First-principles data

tetragonal CdS₂Sn (P4̄m2), in the CdZnS₂ lattice; rev-vdW-DF2; average electron speed at the Fermi level 3.112 10⁵ m/s
Cu (Fm-3m); PBEsol; volume 11.3 A^3/atom; vs measured: volume = 11.81 Å³/atom (diffraction)
face-centered cubic Li, biaxially strained by +3.6% in the (110) plane, cell otherwise fixed; r²SCAN; density of electronic states g(E) within roughly 0.2 eV on either side of the Fermi level 0.462 states/eV per atom; average electron speed at the Fermi level 8.881 10⁵ m/s; direction-averaged Drude plasma frequency 6.727 eV; (ρλ)_avg over directions 10.17 10⁻¹⁶ Ω m²; energy relative to the unstrained structure 4.701 meV/atom; direction-averaged in-plane stress σip (positive for tension) 0.935 GPa; vs measured: unstrained Li (Im-3m): plasma energy = 6.4 eV (Drude fit to optical data)
Pb2SSe (P3m1); r²SCAN; effective mass of electrons 0.21 m_0